Simulation summary

orthorhombic Te2SO7 in Pmn2_1 was studied in r²SCAN+D4, where its formation energy per atom equals -1.25 eV/atom.
Within hybrid DFT (HSE06), orthorhombic Cs2Li3GaO4 in Ibam is found to have a formation energy per atom of -1.77 eV/atom.
monoclinic LaBiIrO6 in Pc was studied in DFT (r2SCAN), where its mean atomic volume equals 14.5 Å³ per atom.
tetragonal CeB2C2 in I4/mcm was studied in DFT (r2SCAN) (remark: the magnetic order is undecided), where its magnetic moment per atom equals 0.20 Bohr magnetons per atom.
tetragonal Th2In in I4/mcm was studied in DFT (r2SCAN), where its B_0 equals 68 GPa.
K2NiP2 in Cmcm was studied in DFT (r2SCAN), where its mean atomic volume equals 25.1 Å³ per atom. Experimentally, it has a volume of 24.76 Å³/atom (diffraction).
Within DFT (r2SCAN), orthorhombic CuNiGaO4 in Imma is found to have a mean atomic volume of 9.9 Å³ per atom.
tetragonal Gd3UN4 in I4/mmm was studied in DFT (r2SCAN), where its formation energy per atom equals -1.73 eV/atom.